Simulation summary

| Formula | Space group | Case | Functional | Remark | Result | experiment |
|---|---|---|---|---|---|---|
| W₂S₃Se | P3m1 | - | DFT (LDA) | - | volume 17.7 Å³ per atom | - |
| MoCl₃ | - | 2D sheet, under an in-plane biaxial strain of +1.2% | HSE06@PBE | - | largest spin moment on one atom 0.776 μB | - |
| HfSiO4 | Fmmm | - | DFT (PBE) | - | density 3.138 g/cm³; mean distance to the nearest neighbour 1.729 Å; lattice constant a 5.595 Å; lattice constant b 13.58 Å; lattice constant c 15.07 Å; mean distance from the Hf site to its 4 nearest neighbours 1.934 Å | HfSiO4 (hafnon, zircon type, I41/amd): density 7 g/cm³ |
| Ga₃Se₂S | - | 2D sheet, under an in-plane biaxial strain of +1.5% | PET-OMat-S+D3(BJ) (machine-learned potential) | - | energy relative to the unstrained cell 3.908 meV/atom; mean in-plane stress, positive in tension 1.344 N/m | - |
| fluorite-type LaH2 | Fm-3m | -0.75% uniaxial strain along [001] | DFT (PBE) | - | lowest optical phonon at the zone centre (negative if imaginary) 788.3 cm⁻¹ | - |
| CrRuCN | P6₃mc | - | DFT (PBEsol) | - | volume 8.9 Å³ per atom | - |
| WP | P6₃mc | - | PET-MAD-S 1.6 (machine-learned potential) | - | volume 16.2 Å³ per atom | WP (Pnma): volume 14.39 Å³/atom (diffraction) |
| cementite-type Fe₃B | - | - | DFT (PBEsol) | - | formation energy -0.25 eV per atom | - |
| In₂Cd₃GeO₈ | Cm | -3% axial strain along [100] at fixed cross-section | DFT (r2SCAN) | - | calculated smallest direct gap 1.206 eV | - |
| Nb₃Zr₂C₂N₃ | R3m | - | PET-OMat-S (machine-learned potential) | - | formation energy -1.12 eV per atom | - |
| ZnSiP2 | Pmm2 | - | revPBE | - | volume 19.9 Å³ per atom | - |
| TaSbBr | - | 2D sheet | DFT (r2SCAN) | - | calculated band gap 0.00 eV | - |
| WTe₂ | - | 2D sheet, under an in-plane biaxial strain of +2% | HSE06@PBE | - | electron affinity 3.45 eV | - |
| Ce2TiO6 | P-3m1 | - | SevenNet-l3i5 (machine-learned potential) | without LO-TO splitting | highest zone-center phonon frequency 602 cm⁻¹ | - |
| wurtzite CuCl | P6₃mc | +1% (0001) biaxial strain | PW91 | - | calculated band gap 0.93 eV | unstrained CuCl (F-43m): band gap 3.35 eV (bulk) |
| MgHgZnS3 | P3m1 | - | DFT (PBE) | - | calculated smallest direct gap 1.020 eV | - |
| Ti2CN | Pmm2 | +0.8% uniaxial strain along [010] | DFT (r2SCAN) | - | lattice constant a 2.678 Å; lattice constant b 2.998 Å; lattice constant c 5.136 Å; density 4.903 g/cm³; mean distance to the nearest neighbour 2.175 Å; shortest distance from C to its first shell of neighbours 2.169 Å | - |
| Sn₃GeSe₄ | Pm | +1% biaxial (001) strain at constant perpendicular cell length | r²SCAN+rVV10 | - | mean distance to the nearest neighbour 2.686 Å; shortest distance from Sn to its first shell of neighbours 2.734 Å; longest distance from Sn to its first shell of neighbours 2.794 Å | - |
| SnSi₄C₅ | P3m1 | +1.5% (0001) biaxial strain | vdW-DF-C09 | - | calculated band gap 0.91 eV | - |
| WSeTe | P-6m2 | -0.75% (0001) biaxial strain | PBE+D3(BJ) | without LO-TO splitting | highest zone-center phonon frequency 295 cm⁻¹ | - |
| Ti3Ag | Pm-3m | - | revPBE | - | density of states at the Fermi level 2.376 states/eV per atom; mean Fermi velocity 1.408 10⁵ m/s | - |
| MoVS2Se2 | P3m1 | - | DFT (LDA) | doubtful: it includes the strain energy of another functional's geometry | formation energy -0.91 eV per atom | - |
| Zr₂CO | R-3m | - | SevenNet-l3i5 (machine-learned potential) | - | lowest optical phonon at the zone centre (negative if imaginary) 146.0 cm⁻¹ | - |
| ZB InP | - | +3% (001) biaxial strain | GW (G0W0 from PBE) | - | calculated smallest direct gap 0.843 eV | unstrained InP (F-43m): band gap 1.35 eV (300 K) |
| Zn₂Na₂CSe | P4mm | ε_[001] = -2.4%, uniaxial | DFT (PBEsol) | - | mean electron effective mass 0.12 electron masses | - |
| MgI2 | R-3m | -1.5% biaxial strain in the (0001) plane | PBE+D3(BJ) | - | strain normal to the (0001) plane 0.791 % | - |
| Ga2S2Se | Imm2 | +1.2% biaxial strain in the (100) plane | PET-MAD-S 1.6 (machine-learned potential) | - | energy relative to the unstrained cell 1.674 meV/atom; mean in-plane stress, positive in tension 0.935 GPa | - |
| SiSn | Cm | ε_[010] = +0.75%, uniaxial | DFT (LDA) | - | density of states within about 0.2 eV of the Fermi level 0.064 states/eV per atom; energy relative to the unstrained cell 0.448 meV/atom; uniaxial stress, positive in tension 0.723 GPa | - |
| WNbS₃Te | P3m1 | +3% (0001) biaxial strain | PBE+D3(BJ) | - | strain normal to the (0001) plane -1.972 % | - |
| Ti₂Si₃C₅ | P3m1 | - | DFT (PBEsol) | - | lowest optical phonon at the zone centre (negative if imaginary) 86.98 cm⁻¹ | - |
| hexagonal VSi₂ | - | - | rSCAN | - | density of states within about 0.2 eV of the Fermi level 0.541 states/eV per atom | - |
| LuCsC₂O₆ | C2/c | 20 GPa | DFT (PBEsol) | - | density 6.427 g/cm³; mean distance to the nearest neighbour 1.505 Å; shortest distance from O to its first shell of neighbours 1.261 Å; longest distance from O to its first shell of neighbours 1.297 Å; change in volume -26.67 % | - |